DFT results

Calculations on a neutral Ag-on-Al antisite (site 3 of 4) in AgAl7 (space group P4/mmm) (32-atom cell, Al-rich) with HSE06 (remark: doubtful: it includes the strain energy of another functional's geometry) yield a ΔEf of 0.03 eV.
With HSE06, we obtain for the (11-20) surface of SrGeF6 (space group R-3m) (7.1 Å film) a calculated band gap Eg of 8.47 eV.
Calculations on the (010) facet of Ba2Au6AgZn (space group C2/m) (film 13.8 angstroms in thickness) with HSE06 yield a calculated band gap Eg of 0.00 eV.
With HSEsol, we obtain for the (010) facet of UCdO4 (space group Cmmm) (film 3.5 angstroms in thickness) a CBM depth below vacuum of 3.86 eV.
Calculations on a Bi-on-Sb substitution (Bi_Sb) (4-fold site) in Sr2MnRh4Sb3 (space group P-4m2) (dopant: Bi, 16.7%) with mBEEF (remark: not the ground state) yield a density of states within about 0.4 eV of the Fermi energy of 0.615 states/eV per atom, a spin polarisation of the electronic states near the Fermi level of -3.49 %, a net spin magnetisation per cell of 8.718 Bohr magnetons and a largest single-site spin moment (m_max) of 4.194 Bohr magnetons.
With GGA-PBEsol, we obtain for Sc3Hf5N8 (space group R-3m) a density of states within about 0.4 eV of the Fermi energy of 0.251 states/eV per atom.
With r²SCAN, we obtain for the (100) facet of LaIr2GaGe (space group P4/nmm) (film 8.4 angstroms in thickness) a work function of 3.83 eV.
With GGA-PBEsol, we obtain for Lu4Sc2IrO12 (space group P1) a Voigt–Reuss–Hill shear modulus of 69.78 GPa, a modulus of elasticity (Hill average) of 182.8 GPa, an ω_max(Γ) of the simulation cell of 714.9 cm-1, a largest single-site spin moment (m_max) of 1.265 Bohr magnetons, an energy of mixing ΔE_mix (reference states: Sc6IrO12 and Lu6IrO12, both in space group R-3) of 4.924 meV per atom and a VRH Poisson's ratio of 0.310.
Calculations on the (010) facet of Cu2HgSiS3Se (space group Cm) (film 11.6 angstroms in thickness) with HSE06 yield a calculated direct band gap of 1.873 eV.
Calculations on the (110) facet of TiRu3Al2 (space group P4/mmm) (film 8.5 angstroms in thickness) with GGA-PBEsol yield a density of states within about 0.2 eV of the Fermi energy of 0.804 states/eV per atom.
With HSE06, we obtain for a P-on-As substitution (P_As) (site 2 of 2) in Y4SiAs2Se (space group I-4m2) (substituted fraction x = 1/8) a density of states within about 0.4 eV of the Fermi energy of 0.116 states/eV per atom.
Calculations on Hf10Pd5Pt (space group Cm) (two widely spaced dopants) with r²SCAN yield a density of states within about 0.4 eV of the Fermi energy of 0.702 states/eV per atom and a pair binding energy (negative = bound) of 0.009 eV.
Calculations on Mg substituting for Bi in Sc4ZrNi2Bi (space group Fmmm) (1 in 4) with HSE12 yield a density of states within about 0.4 eV of the Fermi energy of 0.502 states/eV per atom.
With PET-OMat-S (machine-learned potential), we obtain for Mn2AlGaGe2 (space group Imma) a volume per atom of 15.0 A^3/atom.
Calculations on InGa3AsSb3 (space group R3m) with r2SCAN+D3(BJ)-ATM yield a volume per atom of 28.5 A^3/atom.
Calculations on a Mg-on-Ti substitution (Mg_Ti) in TiWMn4 (space group F-43m) (substituted fraction x = 1/4) with mBEEF (remark: doubtful: it includes the strain energy of another functional's geometry) yield a substitution energy of 1.38 eV.
With HSE06, we obtain for the (11-20) facet of LaTlSSe (space group R3m) (film 8.6 angstroms in thickness) an average nearest-neighbor distance of 2.852 Å, a slab thickness between the outermost nuclei of 6.443 Å and a shortest interatomic distance of 2.709 Å.
Calculations on LaAuAgGe2 (space group I-4m2) with r2SCAN+SOC yield a density of states within about 0.2 eV of the Fermi energy of 0.262 states/eV per atom.
With MACE-MPA-0 (machine-learned potential), we obtain for Zr2Ni4InGa (space group P-3m1) a softest optical mode frequency at q = 0 (negative if unstable) of 95.40 cm-1.
With r2SCAN+D3(BJ), we obtain for Ca2Zn4GeSi3 (space group P-4m2) a density of states within about 0.4 eV of the Fermi energy of 0.169 states/eV per atom.
With r²SCAN, we obtain for the (11-20) facet of Al2NP (space group R3m) (film 3.5 angstroms in thickness) an average nearest-neighbor distance of 1.918 Å, a slab thickness between the outermost nuclei of 2.615 Å and a shortest interatomic distance of 1.795 Å.
Calculations on ZrTiPdIn (space group P4mm) with MGGAC yield a density of states within about 0.2 eV of the Fermi energy of 0.996 states/eV per atom and a mean Fermi speed of 2.675 10⁵ m/s.
With LDA, we obtain for KRbSn2SO2 (space group C2/m) an electron effective mass of 0.12 m_e.
Calculations on a Co-on-Pt substitution (Co_Pt) (site 2 of 3) in ZrTi4Pt3Si8 (space group Pm) (substituted fraction x = 1/6) with r2SCAN+rVV10 yield a density of states within about 0.4 eV of the Fermi energy of 0.524 states/eV per atom.
With BEEF-vdW, we obtain for Cr substituting for Si in fluorite-type CoSi2 (space group Fm-3m) (1 in 16) a substitution energy of 0.68 eV.
With PBEsol+DMFT, we obtain for the (101) facet of MnFeAl4 (space group P4/mmm) (film 8.5 angstroms in thickness) a long-time d-shell moment in the paramagnet (maximum over sites) of 2.807 Bohr magnetons and a largest instantaneous d-electron local moment of 3.132 Bohr magnetons.
Calculations on the (100) surface of Zr2Co2Al (space group P4/mbm) (10.3 Å film) with HSE06 (remark: doubtful: it includes the strain energy of another functional's geometry) yield a surface energy σ of 2.05 J m⁻².
Calculations on a Si-on-As substitution (Si_As) (site 1 of 2) in Ca8As5P (space group I-4) (substituted fraction x = 1/10) with r²SCAN yield a cell parameter a of 8.928 Å, a unit cell dimension c of 8.860 Å, a mean dopant-site bond length (CN = 8) of 3.209 Å and a ΔV_atom/V_atom of 0.628 %.
With r²SCAN, we obtain for a neutral Au vacancy (site 4 of 5) in Au12Cu3Zn (space group P4/mmm) (32-atom cell) an average displacement of first-nearest-neighbor atoms away from the defect site of -0.042 Å and a largest displacement magnitude among host-lattice atoms of 0.126 Å.
With GGA-PBEsol, we obtain for a (010) film of La3RuSn (about 7 Å thick (on the ordered crystal's own axes), with Lu for the outermost La) a work function of 3.07 eV.
Calculations on Mn3Si (space group Pmmn) with HISS yield a density of states within about 0.2 eV of the Fermi energy of 0.231 states/eV per atom, a spin polarisation of the electronic states near the Fermi level of 31.49 % and a largest single-site spin moment (m_max) of 3.622 Bohr magnetons. In the lab, Mn3Si (Fm-3m) shows an ordered moment of 1.72 μB (single crystal, for Mn, single-crystal neutron diffraction).
Calculations on the (100) surface of CaPd2PAs (space group I4mm) (6.3 Å film) with HSE06 yield a calculated band gap Eg of 0.00 eV.